Computed values

With PBE+D3(BJ), we obtain for neutral interstitial oxygen in SnSSe (P3m1, No. 156) (24-atom simulation cell, with respect to the elemental phases) a defect formation energy of -0.65 eV. With PBE, we obtain for BaSn$_{3}$ (P6$_{3}$/mmc, No. 194) (remark: doubtful: it includes the strain energy of another functional's geometry) an energy of formation of -0.42 eV/atom. In experiments on it, the formation enthalpy is -194.6 kJ/mol. With PW91, we obtain for the MnP-type NiGe(100) surface (8.0 Å thick film) a theoretical band gap of 0.00 eV. Calculations on the Li$_{4}$NF(001) surface (I4$_{1}$/a, No. 88) (7.4 Å thick film) with HSE06 yield a theoretical smallest direct gap of 1.739 eV. With PBE+D3(BJ), we obtain for a sheet of GaTeCl (Pnnm) (1 layer) an electron affinity of 4.24 eV. With r²SCAN, we obtain for the neutral vacancy (site 1 of 2) in Ag (C2/m, No. 12) (27-atom simulation cell, with respect to the elemental phases) (remark: doubtful) a defect formation energy of 0.77 eV. Calculations on CdSnI$_{3}$Br (Cm, No. 8) with PET-OMat-S (machine-learned potential) (remark: doubtful: it includes the strain energy of another functional's geometry) yield an energy of formation of -0.74 eV/atom. With PBE, we obtain for nitrogen at a substitutional site in a sheet of C (doped with 12.5% nitrogen) (remark: doubtful) a net spin moment of the cell of 0.166 μB and a largest spin moment on one atom of 0.021 μB. Calculations on the TiNbSi$_{4}$(010) surface (Amm2, No. 38) (3.6 Å thick film) with PBE yield a mean distance to the nearest neighbour of 2.467 Å, a distance between the film's outermost nuclei of 3.334 Å and a shortest distance between two atoms of 2.363 Å. With PBEsol, we obtain for the MnP-type NiSi(100) surface (12.8 Å thick film) a work function of 4.88 eV. As measured, NiSi (Pnma) has a work function of 4.82 eV. With PBEsol, we obtain for the FeTi$_{2}$S$_{4}$(001) surface (C2/m, No. 12) (5.1 Å thick film) (remark: doubtful) a work function of 5.15 eV. With LDA, we obtain for the HfPdAl(110) surface (F$\bar{4}$3m, No. 216) (10.9 Å thick film) (remark: doubtful: it includes the strain energy of another functional's geometry) a surface energy of 1.76 J/m2. Calculations on Co$_{2}$NiSi$_{6}$ (P$\bar{3}$m1, No. 164) with RPBE yield a density of states within about 0.4 eV of the Fermi level of 0.246 states/eV per atom. With PBEsol, we obtain for the hexagonal close-packed Zn(0001) surface (12.0 Å thick film) a density of states within about 0.2 eV of the Fermi level of 0.160 states/eV per atom. Calculations on the Ni$_{2}$Cu$_{2}$Al$_{3}$(001) surface (C2/m, No. 12) (17.6 Å thick film) with PBE yield a density of states within about 0.2 eV of the Fermi level of 0.394 states/eV per atom. With PBE, we obtain for the (110) surface of NbAs2 (C2/m) (9.3 Å film) (remark: doubtful: it includes the strain energy of another functional's geometry) a surface energy of 1.24 J/m2. With PBE, we obtain for the PbSnSSe(11$\bar{2}$0) surface (P3m1, No. 156) (8.2 Å thick film) an ionization energy of 4.51 eV. With PBEsol, we obtain for the In$_{5}$P$_{3}$As$_{2}$(11$\bar{2}$0) surface (R3m, No. 160) (8.4 Å thick film) an electron affinity of 4.01 eV. Calculations on the neutral chromium vacancy in CrCS (Pmn2$_{1}$, No. 31) (24-atom host supercell) with PBEsol yield a mean outward shift of the defect site's first shell of neighbours of 0.228 Å and a largest shift of a host atom of 0.381 Å. Calculations on the Pt(110) surface (8.4 Å thick film) with PBEsol (remark: doubtful: it includes the strain energy of another functional's geometry) yield a surface energy of 2.35 J/m2. When Pt (Fm-3m) is measured, the mean surface energy is 2.28 J/m² (polycrystal). Calculations on GaAlN$_{2}$ (Pmn2$_{1}$, No. 31) with HSE06@PBE yield a theoretical smallest direct gap of 4.282 eV. With PBE, we obtain for Cu2Al3 (R-3m) a volume of 14.4 Å³/atom. With LDA, we obtain for the BiCuSeO(100) surface (P4/nmm, No. 129) (3.9 Å thick film) an ionization energy of 3.98 eV. Calculations on rock salt AgCl (Fm$\bar{3}$m, No. 225) with GFN1-xTB (tight binding) yield a volume of 21.7 Å³/atom. Measurements on it find a volume of 21.33 Å³/atom (diffraction).